Computed values

β-trisilicon tetranitride | PBE | calculated bandgap: 4.28 eV [experiment: Si3N4 (amorphous): band gap = 5.0 eV (stoichiometric)]
LiCa4GaAs4 [Cm], +1.6% uniaxial strain along [001] | HSE06@PBE | calculated bandgap: 0.81 eV
cubic MgO (magnesium monoxide) [Fm-3m, no. 225] | HSE06@PBE | calculated bandgap: 6.63 eV [experiment: band gap = 7.6 eV]
orthorhombic In₄PAs₃ [Pmm2, no. 25], +2.4% biaxial strain in the (001) plane | PW91 | calculated bandgap: 0.00 eV
monoclinic SiGe [Cm, no. 8], +2.25% shear strain between [001] and [010] | GFN1-xTB (tight binding) | calculated bandgap: 0.24 eV [experiment: Si0.5Ge0.5 (alloy, amorphous): optical gap = 1.43 eV (film, hydrogenated a-Si,Ge:H, about 50 at.% Ge, magnetron sputtered, Tauc plot)]
orthorhombic Al₂Ga₂SbPAs₂ [Aem2, no. 39] | PBEsol | calculated bandgap: 0.63 eV
trigonal Al₂InSc₃N₆ [P3m1, no. 156] | HSEsol | calculated bandgap: 1.57 eV
γ-trilithium vanadate | r2SCAN | calculated bandgap: 4.31 eV [experiment: Li3VO4 (Pmn21): optical gap = 3.87 eV (single crystal, UV-visible transmission edge)]